Calculated properties

Formula & Symmetry & measured & Method & Result \\
\hline
Ce2N2H & P-3m1 & - & r²SCAN & magnetization M 0.20 Bohr magnetons per atom \\
HoIn3 & Pm-3m & volume = 23.91 Å³/atom (diffraction) & r²SCAN & volume 24.2 A^3/atom \\
Ti3NiRhIrGa3 & P-6 & - & r²SCAN & enthalpy of formation -0.78 eV/atom \\
Sr3Ga3Al8 & Immm & - & r²SCAN & shortest Ga–Al bond length 2.64 angstrom; closest Al–Al contact distance 2.71 angstrom; shortest Sr–Ga bond length 3.25 angstrom; shortest Sr–Al bond length 3.32 angstrom \\
AuRhS2 & R-3m & - & r²SCAN & conduction-band density-of-states effective mass 1.3 m_e; conduction band effective density of states N_c at room temperature 3.6e+19 cm⁻³; energy difference between the first and second conduction bands 1.94 eV; effective mass (holes) 0.89 m_e; hole DOS mass m_dh 5.0 m_e; N_V (300 K) 2.8e+20 cm⁻³ \\
Au2InBi2 & P6_3/mmc & - & r²SCAN+rVV10 & optical absorption per unit volume of a small spherical particle in water between 400 and 700 nm 14 μm²/μm³; optical absorption per unit volume of a small spherical particle in water between 700 and 1350 nm 3.1 μm²/μm³ \\
Ba3Yb2O5Te & P4/mmm & - & HSE & theoretical band gap 3.01 eV \\
Ba3In4Ge2 & C2/m & - & r²SCAN & theoretical band gap 0.00 eV \\
Co8Ge & I4/mmm & - & r²SCAN & unscreened Drude ħω_p 5.21 eV; lowest unscreened intraband plasma energy over electric-field directions 4.90 eV; energy of the lowest plasmon mode 14.60 eV; quasi-static Q_LSPR (−ε_1/ε_2) at 633 nm 0.53; solar-weighted absorptance of an optically thick sample 30 %; daylight transmittance of a 10 nm film 20 % \\
LaYNi2 & Pmc21 & - & r²SCAN & optical absorption per unit volume of a small spherical particle in water between 400 and 700 nm 15 μm²/μm³; optical absorption per unit volume of a small spherical particle in water between 700 and 1350 nm 5.1 μm²/μm³ \\
MnAu6Zn2 & C2/c & - & r²SCAN & theoretical E_gap with SO coupling 0.00 eV \\
Fr5HI4 & I4 & - & r²SCAN+rVV10 & enthalpy of formation -1.37 eV/atom \\
Pd6Cu5S & Immm & - & r²SCAN & partial DOS of Pd 4d states at E_F per eV and Pd atom 0.33; partial DOS of Cu 3d states at E_F per eV and Cu atom 0.15; partial DOS of S 3p states at E_F per eV and S atom 0.68 \\
BaZnOS & Cmcm & - & r²SCAN & elastic tensor component C44 30.3 GPa; elastic tensor component C55 31.5 GPa; elastic tensor component C66 52.9 GPa \\
Zr4CuAu & P4/mmm & - & r²SCAN & shortest Zr–Cu bond length 2.86 angstrom; shortest Zr–Au bond length 2.98 angstrom \\
Fe4Co3 & R3m & - & r²SCAN & shortest Fe–Co bond length 2.44 angstrom; closest Co–Co contact distance 2.45 angstrom; closest Fe–Fe contact distance 2.45 angstrom \\
LaCrF6 & R-3m & - & r²SCAN+U & E_VBM − E_VBM(opposite spin) 1.67 eV; onset of opposite-spin states above the bottom of the conduction band 0.05 eV \\
RbBaAg2Te4 & I4mm & - & r²SCAN+rVV10 & width of the hyperbolic region 1.71 eV; average interband ε₂ between 800 and 2500 nm 2.4 \\
GdTb(PO4)2 & I-4m2 & - & r²SCAN & shortest P–O bond length 1.54 angstrom; shortest Tb–O bond length 2.33 angstrom; shortest Gd–O bond length 2.34 angstrom \\
Sr2Mg2Ag15 & R-3m & - & r²SCAN & g(E_F) 0.36 per eV per atom \\
CsK2MnH6 & I4/mmm & - & r²SCAN shifted to the HSE06 gap & refractive index for 589 nm light polarised normal to the c axis 1.84; c-axis refractive index at 589 nm 1.86 \\
NbVRh2 & P4/mmm & - & r²SCAN & occupation n_4d per Nb atom 4.2; centre of gravity of the occupied Nb 4d states with respect to the Fermi energy -2.89 eV; occupation n_3d per V atom 3.7; centre of gravity of the occupied V 3d states with respect to the Fermi energy -1.88 eV; occupation n_4d per Rh atom 8.2; centre of gravity of the occupied Rh 4d states with respect to the Fermi energy -3.15 eV \\
HfCu2 & I4/mmm & - & r²SCAN & Cu quadrupolar coupling constant C_Q (absolute value) 15.6 MHz; frequency of the uppermost Cu NQR line 7.78 MHz \\
CaFeIrSi2 & I-4m2 & - & r²SCAN & resistivity–mean free path product along the worst axis 47.4 ×10⁻¹⁶ Ω m² \\
Zr2Mn4Fe3C3 & C2/c & - & r²SCAN & shortest Mn–C bond length 1.95 angstrom; shortest Zr–C bond length 2.28 angstrom; closest Fe–Fe contact distance 2.55 angstrom \\
Ba3In2P4 & Pnnm & - & r²SCAN+rVV10 & elastic tensor component C11 46.2 GPa; elastic tensor component C12 31.6 GPa; elastic tensor component C13 28.8 GPa; elastic tensor component C22 90.4 GPa; elastic tensor component C23 34.7 GPa; elastic tensor component C33 91.8 GPa \\
PdGe2 & Pnnm & - & r²SCAN & intraband plasma frequency 5.21 eV; v_F,rms 7.33 ×10⁵ m/s; ρλ 14.1 ×10⁻¹⁶ Ω m²; minimum unscreened plasma frequency 4.57 eV; maximum Drude plasma frequency 6.28 eV; product of resistivity and electron mean free path along the most favourable axis 10.7 ×10⁻¹⁶ Ω m² \\
CuAuF5 & C2/c & - & r²SCAN+rVV10 & modulus of the Cu atomic spin moment with SO coupling 0.74 μ_B \\
Tl3TmY2Te6 & C2/m & - & r²SCAN+rVV10 & effective hole mass along the ab-plane normal 0.16 m_e; m*_h,a 0.27 m_e; m_h* (∥ b) 0.27 m_e \\
Al2SnO(BO3)2 & R32 & - & r²SCAN & modulus of hydrostatic compression 103 GPa \\
Ag6ZnGa & P-1 & - & r²SCAN & L* (CIELAB colour) 91; colour parameter a* 1; b* coordinate in CIELAB colour space 6; chroma C* 6 \\
ScPuBr4 & P-1 & - & r²SCAN+rVV10 & shortest Sc–Br bond length 2.73 angstrom; shortest Pu–Br bond length 2.94 angstrom \\